Calculated properties

crystal  space group  case  functional  remark  result  observed
GeSi3  P3m1  -1.5% biaxial strain in the (0001) plane  Tersoff (force field)  without LO-TO splitting  highest optical phonon frequency at Γ 536 cm^-1  Si0.75Ge0.25 (diamond-type random alloy, Fd-3m): highest zone-centre phonon = 502 cm⁻¹ (film, 300 K, Raman scattering)
Ga3PAs2  P3m1, No. 156  -  LDA  -  CBM effective mass 0.04 m0  -
A-type Y2O3  P-3m1, No. 164  +3% biaxial strain in the (11-20) plane  MS2  -  computed direct band gap 4.430 eV  unstrained Y2O3 (cubic, Ia-3): band gap = 5.6 eV
LaNi9In2  P4/mbm, No. 127  -  PBE  -  magnetization M 0.1 μB/atom  -
V6AlSb  Pm-3, No. 200  -1.5% biaxial strain in the (111) plane  PBE  -  mean atomic volume 14 Å^3/atom  -
Li2BiSbTe4  Pmma, No. 51  -  LDA  -  E_f -0.4 eV per atom  -
CrPtS4  P2/m, No. 10  +0.75% uniaxial strain along [001]  rev-vdW-DF2  -  mean atomic volume 18 Å^3/atom  -
MgInAlO4  R3m, No. 160  -  r2SCAN+D3(BJ)  -  mean atomic volume 11 Å^3/atom  -
Pt7Ag  Fm-3m, No. 225  -  PET-OMat-S (machine-learned potential)  without LO-TO splitting  highest optical phonon frequency at Γ 205 cm^-1  -
ScGaN2  P4/mmm  -0.8% uniaxial strain along [100]  PET-OMAD-S (machine-learned potential)  -  strain-induced change in total energy 0.836 meV per atom; axial stress under uniaxial loading (tensile positive) -3.308 GPa  -
NiCd4  I4/mmm, No. 139  -  r2SCAN  without LO-TO splitting  highest optical phonon frequency at Γ 193 cm^-1  -
ordered W0.5Mo0.5Al5  P312, No. 149  at 12 GPa  EAM (force field)  -  mean atomic volume 15 Å^3/atom  -
ordered Si0.5Ge0.5  Cm, No. 8  -  HSEsol  -  computed direct band gap 1.496 eV  -
HfZrSeS3O2  -  2D slab, +2% biaxial strain in its plane  LDA  doubtful  ionization energy 5.5 eV  -
ordered Sn0.25Si0.75C  P-43m, No. 215  -0.5% uniaxial strain along [111]  LDA  -  strain-induced change in total energy 0.416 meV per atom; axial stress under uniaxial loading (tensile positive) -2.377 GPa  -
SnZnO2  P3m1, No. 156  -  LDA  -  mean atomic volume 15 Å^3/atom  -
CoZnO2  P3m1, No. 156  P3m1 order with 33% unlike pairs  PBEsol  doubtful  magnetization M 0.7 μB/atom  -
SnSi3C2Ge2  Pmm2  +1.5% uniaxial strain along [010], other dimensions held  LDA  -  computed VBM–CBM gap 0.0 eV  -
AlGa2P2As  Imm2, No. 44  -  HSE06@PBE  -  computed VBM–CBM gap 2.2 eV  -
Hf5Si3  P63/mcm, No. 193  -  SevenNet-l3i5 (machine-learned potential)  -  mean atomic volume 19 Å^3/atom  -
NiFe  Fmmm, No. 69  +1% uniaxial strain along [100]  SevenNet-0 (machine-learned potential)  -  mean atomic volume 11 Å^3/atom  unstrained NiFe (P4/mmm): volume = 11.49 Å³/atom (diffraction)
willemite-II Si3N4  -  -  LDA  -  bulk modulus K 263 GPa  Si3N4 (P63/m): bulk modulus = 270 GPa (equation of state)
HfSnS4  -  2D slab, on the lattice of TiSnS4  HSE06  -  computed VBM–CBM gap 1.0 eV  -
ordered Cd0.6Hg0.4S0.4Te0.6  Cm, No. 8  +1.5% biaxial strain in the (001) plane  LDA  -  longest Hg–neighbour distance in the first coordination sphere 2.793 Å; (001) out-of-plane strain -2.118 %  -
ordered SnS0.5Se1.5  -  2D slab  PBEsol  doubtful  electron affinity χ 5.3 eV  -
AlB2-type HoB2  -  +2% biaxial strain in the (0001) plane  LDA  -  mean magnitude of the group velocity on the Fermi surface 0.668 10⁵ m/s; max. atomic spin moment m_s 4.032 μB  -
Sn5Ge4Si  Cm  +1% uniaxial strain along [010]  GFN1-xTB (tight binding)  -  strain-induced change in total energy 0.535 meV per atom; axial stress under uniaxial loading (tensile positive) 0.551 GPa  -
anhydrite II (CaSO4)  -  -  LDA  -  mean atomic volume 12 Å^3/atom  volume = 12.71 Å³/atom (diffraction)
ordered AlP0.75As0.25  Amm2, No. 38  -  PBE  -  longitudinal wave speed c_L in a polycrystal 7.225 km/s; S-wave velocity of the polycrystalline material 4.123 km/s; Debye temperature Θ_D from the average sound velocity 490.6 K  -
ScNbS4  I-4  -  B3LYP  -  computed VBM–CBM gap 3.0 eV  -
Mn4NiZn5  Cmmm, No. 65  +3% biaxial strain in the (001) plane  PBEsol  doubtful  strain-induced change in total energy 2.368 meV per atom  -
ordered Zr0.75Ti0.25O2  Pmm2, No. 25  -  PBEsol  -  direction-averaged hole mass m_h (harmonic mean) 1.580 m0  -